Calculations on KNi2Se2 in I4/mmm (+2% biaxial strain in the (001) plane) with GGA-PBEsol yield a theoretical band gap of 0.0 eV. As measured, unstrained KNi2Se2 (I4/mmm) has a band gap of 0 eV (metallic, no gap).